DFT results

According to Stillinger-Weber (force field), HgZnTe2 (space group P3m1) (+1.5% biaxial strain in the (0001) plane) has a volume per atom of 31.4 Å3/atom.
At the PBE+D3(BJ) level, SnCdO2 (space group Cm) (Cm order with 33% unlike pairs) shows a volume per atom of 19.3 Å3/atom.
At the DFT (PBE) level, IrLi3N (space group Pm-3m) shows a volume per atom of 11.4 Å3/atom.
According to PW91, WRe7 (space group Pmmm) has a volume per atom of 15.2 Å3/atom.
At the SevenNet-0 (machine-learned potential) level, Mn3SnC (space group Pm-3m) shows a volume per atom of 11.8 Å3/atom.
According to DFT (PBE), TlBiS2 (space group R-3m) has a volume per atom of 27.8 Å3/atom. In experiments on TlBiS2 (R-3m), the volume is 26.59 Å³/atom (295 K, diffraction).
According to DFT (PBEsol), TaCoNi2Al2 (space group Amm2) has a volume per atom of 12.6 Å3/atom.
At the SevenNet-0 (machine-learned potential) level, Al4PAs3 (space group P3m1) shows a volume per atom of 22.9 Å3/atom.